Simulation summary

crystal; symmetry; case; lab value; theory; remark; result
Sr3LaMn2O8; Amm2, No. 38; -; -; r²SCAN; the magnetic order is undecided; "highest magnetic moment on any atom 2.97 μ_B; μ_0M 0.44 T; spin polarization ratio at the Fermi energy (absolute value) 100 %; energy gain of the FM state over the most stable alternative spin configuration 1 meV per magnetic atom"
Ca2MnO4; I4/mmm; (001) surface; -; r²SCAN; -; ionization potential 4.5 eV
HoCo2Ge2; I4/mmm, No. 139; -; -; PBEsol; -; "ρ_ph(300 K) along the most conductive axis 11.37 uOhm cm; maximum-to-minimum directional resistivity ratio 2.09; phonon-limited electrical resistivity at 77 K from the Ziman formula 2.76 uOhm cm; phonon-limited (1/ρ)(dρ/dT) at room temperature 0.364 % per K; Drude transport lifetime τ_tr at room temperature 18.6 fs; PBEsol plasma energy 3.88 eV"
Mg2GaAsN4; Pmn2_1, No. 31; temperature: 500; -; HSE06; -; component of the lattice thermal conductivity tensor along c at 500 K (DFT-HSE06, BTE) 35.34 W m-1 K-1
Mn3Fe2SiC; Cmcm, No. 63; -; -; r²SCAN; -; magnetization M 0.0 μB per atom
Ba2GaGeN; P2_1/m, No. 11; -; -; r²SCAN+rVV10; -; K_0 46 GPa
La4Bi3Te (100) surface; I4/mmm, No. 139; -; -; r²SCAN+rVV10; -; work function Φ 3.3 eV
Hg2Nb2O7; Fd-3m; gap: HSE06, wavelength: 589, thickness: 500; -; an independent-particle absorption spectrum (r²SCAN, shifted to HSE06's gap); -; "calculated absorption onset offset E_onset − E_g 0.62 eV; real part of the complex refractive index at 589 nm 2.57; optical birefringence at 589 nm 0.000"
Zn2Ge2As3P; C2, No. 5; -; -; r²SCAN+rVV10; -; "ρ 5.11 g/cm3; energy above the convex hull of competing phases 3 meV atom⁻¹; cohesive energy per atom 3.26 eV/atom"
K2CuTaSe4; Fddd, No. 70; -; -; Boltzmann equation in r²SCAN; -; average phonon linewidth-to-frequency ratio at room temperature from the Boltzmann transport equation with r2SCAN 8.49 %
HgBeS2; I-42d, No. 122; -; -; HSEsol; -; static relative permittivity 12
NaInSi2O6 pyroxene; -; -; -; HSE06; -; "lattice contribution to the a-axis thermal conductivity at room temperature (HSE06 + BTE) 3.35 W m-1 K-1; lattice thermal conductivity along the b axis at room temperature from the Boltzmann transport equation with HSE06 3.01 W m-1 K-1; component of the lattice thermal conductivity tensor along c at room temperature (DFT-HSE06, BTE) 5.98 W m-1 K-1; phonon mean-free-path at a normalised accumulated thermal conductivity of 0.5 at room temperature (Peierls–Boltzmann equation, HSE06) 12.6 nm; direction-averaged LTC in the isotopically pure limit at room temperature (phonon BTE at the HSE06 level) 4.11 W m-1 K-1; τ_4ph⁻¹/τ_tot⁻¹ for heat-carrying phonons at room temperature (HSE06, Boltzmann equation) 14.4 %"
NbMn2; P63/mmc; -; -; r²SCAN+DMFT at 600 K with a fixed double counting, paramagnetic, with an assumed rate for phonons; -; electrical resistivity at 600 K from dynamical mean-field theory 88 uOhm cm
Ba2Ag6As5; I4/mmm, No. 139; -; -; r²SCAN; -; "ρ 7.28 g/cm3; energy above the convex hull of competing phases 35 meV atom⁻¹; cohesive energy per atom 3.17 eV/atom; density of states at the Fermi level 0.21 per eV per atom"
Ba2LaMn3O7; Pmmm, No. 47; -; -; r²SCAN; the magnetic order is undecided; magnetization M 0.0 μB per atom
Zn2TiO4; P4322; (110) surface; -; r²SCAN+rVV10; -; ionization potential 6.2 eV
SrBi2O6; P-31m, No. 162; -; optical gap = 2.0 eV (diffuse reflectance); HSE06; -; calculated band gap 2.9 eV
Zn4TeSe3; R3m; -; -; AMSET without the carriers' screening of phonons (r²SCAN's bands fitted to HSE06's, with spin-orbit coupling); -; "n-type carrier mobility at 900 K computed with AMSET 97 cm²/Vs; Seebeck coefficient calculated with AMSET at 900 K and an electron concentration of 10¹⁹ cm⁻³ -202 μV/K; AMSET electron mobility along the second-best axis at 900 K 100 cm²/Vs; polar optical phonon scattering rate of electrons in the pure crystal at 900 K 104.8 per ps; POP share of the total electron scattering rate at 900 K (pure crystal) 95 %; n-type power factor anisotropy at 900 K (AMSET, best-axis peak over worst-axis value at the same doping) 1.1"
BiNbO4; P-1; -; optical gap = 3.36 eV (at an unstated temperature, by diffuse reflectance, on a polycrystal); HSE06; -; calculated min. direct gap 3.85 eV
NbIrGe; Pnma, No. 62; -; -; r²SCAN; -; "ρ 12.71 g/cm3; energy above the convex hull of competing phases 138 meV atom⁻¹; cohesive energy per atom 6.40 eV/atom; density of states at the Fermi level 0.20 per eV per atom"
Sr3Sn4; Cmcm; -; -; r²SCAN; -; "current spin polarisation (positive for majority spin) 0.00 %; min. plasma freq. over all directions 1.56 eV; maximum plasma frequency over all directions 2.79 eV; ρλ 44.1 10⁻¹⁶ Ω m²; minimum ρλ over the transport axes 31.9 10⁻¹⁶ Ω m²; resistivity–mean free path product along the least favorable axis 81.0 10⁻¹⁶ Ω m²"
BaAgTeF; P4/nmm, No. 129; -; -; r²SCAN+rVV10; -; "ρ 6.63 g/cm3; energy above the convex hull of competing phases -56 meV atom⁻¹; cohesive energy per atom 4.39 eV/atom"
ZnSO3; Pnma, No. 62; -; -; r²SCAN; -; calculated band gap 4.3 eV
AlGe2Bi; I-42d, No. 122; -; -; r²SCAN+rVV10; -; Δω = ω(compressed) − ω_0 of the highest Raman-active mode at 1% linear compression 15.9 cm-1